DFT results

TaWTe4, sheet, -2% biaxial strain in its plane by LDA+SOC -> work function Φ 4.97 eV
HfSiO4 (F-43m), at 1.5 GPa by B3LYP -> computed direct band gap 6.628 eV
NiFe (R-3m), -1% uniaxial strain along [11-20] by DFT-PBE -> computed electronic band gap 0.00 eV
Al2Co (No. 65) by DFT-PBEsol -> DOS within ~0.2 eV of EF 0.409 states/eV per atom
orthorhombic GeN2Zn by CHGNet 0.3.0+D3(BJ) (machine-learned potential) -> average volume per atom 11.4 Å^3/atom; vs measured: volume 11.40 Å³/atom (diffraction)
β-O4TeV (No. 14) by PBE+U -> net magnetic moment μ 0.17 μB per atom
half-Heusler BiNiSc, -2.4% biaxial strain in the (001) plane by GW (G0W0@PBE) -> computed electronic band gap 0.42 eV
Al2In4N3Sb3 (No. 8) by DFT-r2SCAN -> DOS within ~0.4 eV of EF 0.184 states/eV per atom
MgCd2SeTe2 (Cm), +3% uniaxial strain along [010] by r²SCAN+D4 -> strain energy Es 3.429 meV per atom, applied uniaxial stress (σ > 0 for tension) 1.148 GPa
hexagonal Lu2O3, +0.8% uniaxial strain along [0001] by DFT-PBE -> average volume per atom 12.7 Å^3/atom; vs measured: unstrained Lu2O3 (I213): volume 14.02 Å³/atom (diffraction)
AuCu3-type LaPb3, -2% biaxial strain in the (001) plane by DFT-PBEsol (remark: doubtful) -> mean Fermi velocity ⟨vF⟩ 5.459 10⁵ m/s, strain energy Es 4.344 meV per atom
Ag2MgSiTe4 (No. 39) by PBEsol+D3(BJ) (remark: doubtful: it includes the strain energy of another functional's geometry) -> relative energy vs. I-4 ordering 71.86 meV per atom